DFT results

Crystal	Space group	System	observed	Theory	Remark	Result
monoclinic LiLu2NbO6	P21/c, monoclinic	-1.6% equibiaxial strain in (010)	-	HSE	-	lattice parameter a 5.171 Å; lattice parameter b 5.560 Å; c lattice constant 9.283 Å; mass per unit volume 7.925 g cm⁻³; mean nearest-neighbor separation 2.017 Å; minimum distance from Lu to its nearest neighbors 2.162 Å
orthorhombic In3AuAl2Sb6	Pmm2, orthorhombic	-	-	PET-MAD-S 1.6 (machine-learned potential)	without LO-TO splitting	highest optical phonon frequency at Γ 302 cm^-1
orthorhombic Li8SnSiO8	Amm2, orthorhombic	-	-	LDA+U	-	volume 9.5 Å³ per atom
monoclinic Zr2CoGe2	C2/m, monoclinic	-	-	GGA-PBEsol	-	DOS near EF (about ±0.2 eV) 0.615 states/eV per atom
rhombohedral PtCo3Ni	R3m, rhombohedral	uniaxial strain ε = +1.5% along [010]	-	HSE	-	volume 12.9 Å³ per atom
C14H8N2	P21	at 3 GPa	-	PET-MAD-S 1.6+D3(BJ) (machine-learned potential)	without LO-TO splitting	highest optical phonon frequency at Γ 3267 cm^-1
monoclinic Fe3Al4	C2/m, monoclinic	-	-	GGA-PBEsol	-	net spin moment 0.00 μ_B/atom
monoclinic FeMnO3	P21/m, monoclinic	-	-	DFT-LDA	-	net spin moment 1.40 μ_B/atom
monoclinic Zn4SiGe3O12	Cm, monoclinic	-	-	HSE	-	calculated lowest direct band-gap energy E_dir 4.752 eV
trigonal TaFe2P2	P-3m1, trigonal	-	-	GGA-PBEsol	without LO-TO splitting	highest optical phonon frequency at Γ 474 cm^-1
tetragonal In5PAs4	I4/mmm, tetragonal	-	-	LAK	-	DOS near EF (about ±0.2 eV) 0.481 states/eV per atom
rhombohedral Fe3Co2Al3	R3m, rhombohedral	-	-	BEEF-vdW	-	net spin moment 0.44 μ_B/atom
tetragonal CeRuSbO	P4/nmm, tetragonal	at the lattice parameters of CeRuAsO	-	MACE-MPA-0 (machine-learned potential)	-	G_VRH 57.99 GPa; Young's modulus E in the Hill approximation 156.4 GPa; C11 254.0 GPa; C12 180.1 GPa; C13 151.9 GPa; C33 164.4 GPa
trigonal Sr2CoZnO2S2	P3m1, trigonal	-	-	r²SCAN	-	net spin moment 0.38 μ_B/atom
orthorhombic Ti5Co6Cu	Immm, orthorhombic	-	-	HSE	-	DOS near EF (about ±0.4 eV) 0.388 states/eV per atom
rhombohedral LuBiO2	R-3m, rhombohedral	-	-	HSE	-	DOS near EF (about ±0.2 eV) 0.096 states/eV per atom
tetragonal Ca2LuRuO6	P4/mmm, tetragonal	-	-	r²SCAN	-	formation energy -2.45 eV atom⁻¹
C3H12GaN	R3m	at 2 GPa	C3H12GaN (R3m) at ambient pressure: volume = 9.78 Å³/atom (150 K, diffraction)	r²SCAN+D3(BJ)	-	volume 7.9 Å³ per atom
tetragonal Au4Cu3Li	I4/mmm, tetragonal	-	-	DFT-LDA	-	DOS near EF (about ±0.2 eV) 0.269 states/eV per atom
tetragonal Y2RePt3Si4	P-4m2, tetragonal	-	-	PBEsol+SOC	-	calculated band gap 0.00 eV
Ta2AgO6	P-1	-	-	TM	doubtful: a missing or small moment may come from starting with too little spin, or none	DOS near EF (about ±0.2 eV) 0.294 states/eV per atom
hexagonal CdMg5	P-62m, hexagonal	-	-	PET-MAD-S 1.6 (machine-learned potential)	-	formation energy -0.04 eV atom⁻¹
Hg3ZnS4	P-43m	P-43m order	-	HSE	-	calculated band gap 1.04 eV
rhombohedral SnSTe	R-3m, rhombohedral	-	-	rev-vdW-DF2	-	DOS near EF (about ±0.2 eV) 0.436 states/eV per atom